Within PBEsol, Ba2HfTaO6 (space group P4/mmm) (-2% (110) biaxial strain) is found to have an average volume per atom of 13 Å³/atom.
Within SG4, TaPd6Al (space group P4/mmm) (uniaxially strained by +1% along [001]) is found to have an average volume per atom of 15 Å³/atom.
Within EAM (force field), MoCo2Pt (space group I4/mmm) (at 5 GPa) (remark: doubtful) is found to have an average volume per atom of 13 Å³/atom.
CdHgSSe (space group P3m1) was studied in PBEsol+D3(BJ), where its average volume per atom equals 27 Å³/atom.
Within HSE06+D3, nitrogen(IV) oxide (space group P-1) (at 3 GPa) is found to have an average volume per atom of 11 Å³/atom. Measurements on NO2 (P21/c) at ambient pressure find a volume of 13.54 Å³/atom (228 K, diffraction).
W3NbSe8 (space group P-6m2) was studied in GFN1-xTB (tight binding), where its average volume per atom equals 19 Å³/atom.
Within r2SCAN, CSi4 (space group Imm2) (+1.5% (001) biaxial strain) is found to have an average volume per atom of 16 Å³/atom.
Within r2SCAN, Ba3SrZn3Br14 (space group P31m) is found to have an average volume per atom of 30 Å³/atom.